Computed values

At the r²SCAN level, Ca2Cd5 (Ibam, no. 72) shows a net moment of 0.00 μB per atom.
At the r²SCAN level, Ti8O13 (P-1, no. 2) (remark: the magnetic order is undecided) shows a net moment of 0.00 μB per atom.
According to r2SCAN+rVV10, Ta8Os (I4/mmm, no. 139) has a net moment of 0.00 μB per atom.
According to HSE06, CTAS (CTAS) has a net moment of 0.00 μB per atom.
At the r²SCAN level, Co2ZrAl (Fm-3m) shows a net moment of 0.00 μB per atom. As measured, it has a saturation moment per atom of 0.1975 μB.
According to r²SCAN, CaAg4Al8 (I4/mmm, no. 139) has a net moment of 0.00 μB per atom.
According to r²SCAN, NaSc3Se4 (P63/mmc) has a net moment of 0.00 μB per atom.
According to r²SCAN, CsGdS4 (P4/nbm, no. 125) has a net moment of 0.00 μB per atom.
At the PBEsol level, Cr3B4 (Immm, no. 71) shows a net moment of 0.00 μB per atom.
According to r²SCAN, Ba5Mo2N7 (P-1, no. 2) has a net moment of 0.00 μB per atom.
According to r²SCAN, InSn4Bi (C2/m, no. 12) has a net moment of 0.00 μB per atom.
At the r²SCAN level, Hf9Mo4Fe (P63/mmc) (remark: the magnetic order is undecided) shows a net moment of 0.08 μB per atom.
According to r2SCAN+rVV10, Cu3Au-type Zr3In has a net moment of 0.00 μB per atom.
According to r²SCAN, FeZrSbO6 (P21/c, no. 14) has a net moment of 0.00 μB per atom.
At the r2SCANh level, ScV2O6 (Cm, no. 8) shows a net moment of 0.00 μB per atom.
According to r2SCAN+U, A-site-ordered perovskite YCu3Cr4O12 has a net moment of 0.00 μB per atom.
According to r²SCAN, DyGaO3 (Pnma) (remark: 4f moments left out) has a net moment of 0.00 μB per atom.
According to r²SCAN, Mg2InSbN4 (Pmn21) has a net moment of 0.00 μB per atom.
According to HSE06, tetracyanoethylene (P42/mnm, no. 136) has a net moment of 0.00 μB per atom.
At the HSE06 level, LaAuO2 (P63/mmc, no. 194) shows a net moment of 0.00 μB per atom.
According to HSE06+D3, CdGaAsS (R3m, no. 160) has a net moment of 0.00 μB per atom.
According to LDA, zirconium silicon telluride (P4/nmm, no. 129) has a net moment of 0.00 μB per atom.
According to r²SCAN, CdInAsS (R3m, no. 160) has a net moment of 0.00 μB per atom.
At the PBEsol level, indium (I4/mmm, no. 139) shows a net moment of 0.00 μB per atom.